Computed values

orthorhombic Cu2LiF5 (space group Cmcm) / r2SCAN / highest spin moment of any atom 0.778 μ_B
otavite (CdCO3) (space group R-3c), B replacing C, 25% B / r2SCAN / highest spin moment of any atom 0.237 μ_B
tetragonal Co2ThAs2 (100) (space group P4/nmm), 4.1 Å film / PBEsol / highest spin moment of any atom 0.000 μ_B
orthorhombic CrCoS2Br2 (space group Pmm2), isolated sheet, 1 layer / rVV10 / highest spin moment of any atom 2.571 μ_B
monoclinic Co2PtNiO4 (space group P2/m) / PBE (remark: doubtful) / highest spin moment of any atom 0.378 μ_B
monoclinic CrPS4 (space group C2/m) / r2SCAN+rVV10 / highest spin moment of any atom 2.719 μ_B; vs expt.: ordered moment 2.8 μB (for Cr, 3 K, neutron powder diffraction)
monoclinic VHfO4 (space group Pc) / SCAN / highest spin moment of any atom 1.009 μ_B
tetragonal Mn2Na2AsSb (space group P4mm) / PBEsol / highest spin moment of any atom 3.443 μ_B
trigonal HgCd2SeTe2 (space group P3m1), Bi replacing Se, 1 in 4 / LAK / highest spin moment of any atom 0.254 μ_B
monoclinic Zn2MnTe3 (space group Cm) / r2SCAN / highest spin moment of any atom 4.343 μ_B
Co4AlSiO8 (space group F-43m) / HSE03 / highest spin moment of any atom 2.772 μ_B
SrCaTiMnO6 (space group Pmmm) / r2SCAN / highest spin moment of any atom 2.512 μ_B
tetragonal WNiSr2O6 (100), 5.6 Å film / PBE (remark: not the ground state) / highest spin moment of any atom 1.400 μ_B
trigonal ZnMgTe2 (space group P3m1), neutral Zn monovacancy (site 2 of 2), 32-atom cell / PBE / highest spin moment of any atom 0.017 μ_B
monoclinic NiPbI4 (space group C2/m) / rev-vdW-DF2 / highest spin moment of any atom 1.238 μ_B
Cu2MnSiS4 (space group Pmn21) / PBE / highest spin moment of any atom 4.177 μ_B; vs expt.: ordered moment 4.1 μB (for Mn, 2 K, neutron powder diffraction)
zircon-type VYO4, Cd replacing Y, 25% Cd / rSCAN / highest spin moment of any atom 0.088 μ_B
CrCl3, sheet / PBEsol / highest spin moment of any atom 2.697 μ_B
HfMo2TiO8 (space group P2/m) / PBEsol (remark: doubtful) / highest spin moment of any atom 1.553 μ_B
hexagonal K3As (space group P6_3/mmc), Se replacing As, 1 in 6 / HSE06 / highest spin moment of any atom 0.007 μ_B
alpha-NaFeO2 (space group R-3m), P substituting for O, 1 in 14 / PBE (remark: not the ground state) / highest spin moment of any atom 3.731 μ_B
CsCrCl3 (space group C2/m), (100) surface, 6.2 Å film / r2SCAN (remark: not the ground state) / highest spin moment of any atom 3.750 μ_B
tetragonal Ti3Sr2BaO9 (space group P4/mmm), neutral Sr monovacancy, 30-atom cell / r2SCAN (remark: doubtful: the cell's symmetry or starting geometry may have kept it from a lower structure) / highest spin moment of any atom 0.168 μ_B
tetragonal ZnCd2Te3 (space group I-4m2), Mn replacing Zn, 1 in 5 / PBEsol / highest spin moment of any atom 4.152 μ_B
monoclinic Ni2CoCl5Br (space group Cm) / r2SCAN0 / highest spin moment of any atom 2.707 μ_B
orthorhombic SnVO4 (100) (space group Cmmm), 13.0 Å film / PBEsol / highest spin moment of any atom 1.030 μ_B
monoclinic VTiHf2O8 (space group Pm) / PBEsol / highest spin moment of any atom 0.686 μ_B
orthorhombic Al4PAs3 (space group Pmm2), neutral Al-on-P antisite, under -2.4% of biaxial strain in the (001) plane, 32-atom cell / r2SCAN / highest spin moment of any atom 0.008 μ_B
cubic GaSrLi3Te4 (space group P-43m), Hg replacing Ga, 1 in 4 / PBEsol / highest spin moment of any atom 0.047 μ_B
L12 FeNi3 (space group Pm-3m), (111) surface, 6.0 Å film / PBEsol / highest spin moment of any atom 2.908 μ_B
SnO2, thin (001)-oriented layer, about 8 Å thick, with V for the outermost Sn / PBE / highest spin moment of any atom 0.961 μ_B
cubic MnS (space group Fm-3m) / HSE06 (remark: not the ground state) / highest spin moment of any atom 4.486 μ_B; vs expt.: ordered moment 4.54 μB (for Mn, at 4.2 K, by neutron diffraction)